When InScN2 [P-4m2] (-1% biaxial strain in the (001) plane) is calculated with SevenNet-l3i5+D3(BJ) (machine-learned potential), the energy relative to the unstrained cell is 1.183 meV/atom and the mean in-plane stress, positive in tension is -1.284 GPa. We ran DFT-PBEsol on Ba7CaZr8O24 [Pm-3m] (remark: doubtful: it includes the strain energy of another functional's geometry) and found that its formation energy is -3.37 eV per atom. When rhombohedral ordered Mg0.4Zn0.6O [R-3m, #166] is calculated with PET-OMAD-S (machine-learned potential), the volume is 9.6 Å³ per atom. We ran GFN1-xTB (tight binding) on trigonal TaSi3C4 [P3m1, #156] (uniaxially strained by -1.6% along [0001]) and found that its volume is 11.8 Å³ per atom. We ran DFT-PBEsol on cubic Sr3Ga [Fm-3m, #225] and found that its lattice constant a is 8.322 Å, its density is 3.834 g/cm³ and its mean distance to the nearest neighbour is 3.603 Å. When PtNi4CuAl6 [Pm] (+1% uniaxial strain along [010]) is calculated with DFT-PBEsol, the longest distance from Ni to its first shell of neighbours is 2.950 Å and the mean transverse strain is -0.406 %. We ran DFT (LDA) on trigonal Pb2Cr2Te5 [P-3m1, #164] and found that its magnetic moment is 0.70 μB per atom. When Sn4Ge3Si5 [Cm] is calculated with SevenNet-l3i5 (machine-learned potential), the formation energy is 0.19 eV per atom. When monoclinic ordered MoSi0.5Ge1.5 [Pm, #6] (at a pressure of 15 GPa) is calculated with TPSS, the density of states within about 0.4 eV of the Fermi level is 0.115 states/eV per atom. We ran GFN1-xTB (tight binding) on InGa3N4 [P3m1] (-0.8% uniaxial strain along [0001]) and found that its energy relative to the unstrained cell is 0.451 meV/atom and its uniaxial stress, positive in tension is -1.298 GPa. We ran DFT-PBE on orthorhombic La3Ni4Si4 [Immm, #71] (+1% (001) biaxial strain, out-of-plane dimension fixed) and found that its calculated band gap is 0.00 eV. When unstrained La3Ni4Si4 (Immm) is measured, the band gap is 0 eV (a metal, no gap). When SnZnTe2 [R-3m] is calculated with PET-OMAD-S (machine-learned potential), the volume is 26.4 Å³ per atom. We ran DFT-r2SCAN on brownmillerite-type Ca2CoAlO5 and found that its largest spin moment on one atom is 2.880 μB. When L12 Fe3Pt [Pm-3m, #221] is calculated with WC, the density of states within about 0.2 eV of the Fermi level is 1.098 states/eV per atom, the mean Fermi velocity is 3.240 10⁵ m/s, the spin polarisation near the Fermi level is -49.91 % and the largest spin moment on one atom is 2.705 μB. Experimentally, it has an ordered moment of 2.7 μB (Cu3Au type, for Fe, 4.2 K, atomically ordered). When tetragonal Hg7S5Se2 [I-4m2, #119] is calculated with DFT-PBEsol, the formation energy is -0.18 eV per atom. When orthorhombic FeNbO2F2 [Imma, #74] is calculated with PBE+U, the formation energy is -2.58 eV per atom.